## BiSb3Te6, neutral Sb vacancy (site 2 of 3) in a sheet, 20-atom cell
DFT (LDA) results
remark: doubtful
work function: 5.31 eV

## IrTe$_2$ (P$\bar{3}$m1, #164), nanosheet, 2L
DFT (PBE) results
work function: 4.70 eV
observed: IrTe2 (P-3m1): work function 5.3 eV (single crystal, (001) face, 298 K, photoemission secondary-electron edge)

## CN$_2$Nb$_2$V (1 1 0) surface (I4/mmm, #139), 6.5 Å thick
DFT (r2SCAN) results
work function: 3.16 eV

## Au$_3$CuIn$_2$, (110) thin film, thickness ≈ 8 Å, Al substituted for the outermost In
DFT (LDA) results
remark: doubtful
work function: 5.03 eV